Calculated properties

r2SCAN predicts that NaAg3HfS4 (P-43m) has a cell parameter a of 6.108 angstrom, a D_calc of 4.761 g/cm³, a mean nearest-neighbour (NN) spacing of 2.520 angstrom and an avg. distance from Ag to its 4 NNs of 2.577 angstrom.
PBEsol predicts that IrPt2Al2 (P-3m1) has a formation energy from the elements of -0.75 eV/atom.
LDA predicts that ordered Ta0.75Nb0.25S2 (R-3m) has a density of states within about 0.4 eV of the Fermi energy of 0.475 states/eV per atom.
HSE06 predicts that SrPdO3 (P6_322) has a computed min. direct gap of 3.693 eV.
PBEsol predicts that NbNiSi (P-62m) has a formation energy from the elements of -0.71 eV/atom.
r²SCAN+SOC predicts that CaPdAg4 (F-43m) has a V/N of 19.2 Å³ per atom.
HSE06 gives CuZr2N (R3m) (remark: doubtful: it includes the strain energy of another functional's geometry) a formation energy from the elements of -0.85 eV/atom.
HSE06 gives TiIr6Rh (Fm-3m) a computed energy band gap of 0.00 eV.
PBEsol predicts that Ag2Cu (I4/mmm) has a lowest optical-branch frequency at the BZ center (negative for an imaginary mode) of 99.92 1/cm, a ρab (phonon-limited, 300 K) of 2.330 uOhm cm, a 300 K lattice-scattering resistivity along c of 2.231 uOhm cm, an electron-phonon interaction constant lambda of 0.150 and an electron MFP at room temperature of 37.13 nm.
PBEsol predicts that Sc2InGaN4 (R3m) has a V/N of 11.1 Å³ per atom.
r²SCAN+D4 gives BaAlGaB2O7 (R3) (+2.4% uniaxial strain along [11-20]) a static dielectric constant κ of 6.3.
r2SCAN gives MgCd2STe2 (C2) (remark: doubtful) a computed min. direct gap of 0.861 eV.
PET-MAD-S 1.6+D3(BJ) (machine-learned potential) predicts that Sb2S2Se (R-3m) (biaxially strained by -1.5% in the (0001) plane) has a strain energy of 2.696 meV/atom and an average of the two in-plane principal stresses (tension taken as positive) of -1.168 GPa.
vdW-DF-cx predicts that IrRe3 (Pm-3m) has a density of states within about 0.2 eV of the Fermi energy of 0.758 states/eV per atom and an average vF of 5.555 10⁵ m/s.
r2SCAN gives wurtzite-derived Zn2SbN3 (Cmc21) (remark: doubtful) an ε∞ (isotropic average) of 7.391 and a directionally averaged long-wavelength refractive index of 2.719.
PBEsol gives Sc3Bi2 (R-3m) a lowest optical-branch frequency at the BZ center (negative for an imaginary mode) of 42.91 1/cm.
PBEsol gives AlSc3O6 (R3) a V/N of 10.7 Å³ per atom.
PBEsol+DMFT gives C54 TiSi2 (Fddd) (+2.4% uniaxial strain along [001]) a max. long-lived d moment (PM state) of 0.088 μ_B, a largest equal-time local magnetic moment of any d shell of 1.640 μ_B and an effective mass enhancement of 1.099.
r²SCAN+SOC gives Pd5In (R32) a density of states within about 0.2 eV of the Fermi energy of 0.725 states/eV per atom.
PBEsol+SOC predicts that hafnium silicate (HfSiO4) (I4_1/amd) (+1.5% uniaxial strain parallel to [001]) has a V/N of 10.8 Å³ per atom. Experiment gives unstrained HfSiO4 (I41/amd) a volume of 10.73 Å³/atom (diffraction).
PET-OMAD-S (machine-learned potential) gives InGa3Al3Sb7 (R3m) (remark: without LO-TO splitting) a top zone-centre optical mode of 322 1/cm.
HSE06 gives CsVCl6 (C2/m) a computed energy band gap of 2.05 eV.
r2SCAN predicts that Zn2STe (I-42d) has a lowest optical-branch frequency at the BZ center (negative for an imaginary mode) of 70.09 1/cm.
PET-OMat-S+D3(BJ) (machine-learned potential) predicts that ordered Cs0.5Rb0.5Te (Pmc2_1) ((001) biaxial strain, ε∥ = +2%, ε⊥ = 0) (remark: without LO-TO splitting) has a top zone-centre optical mode of 158 1/cm.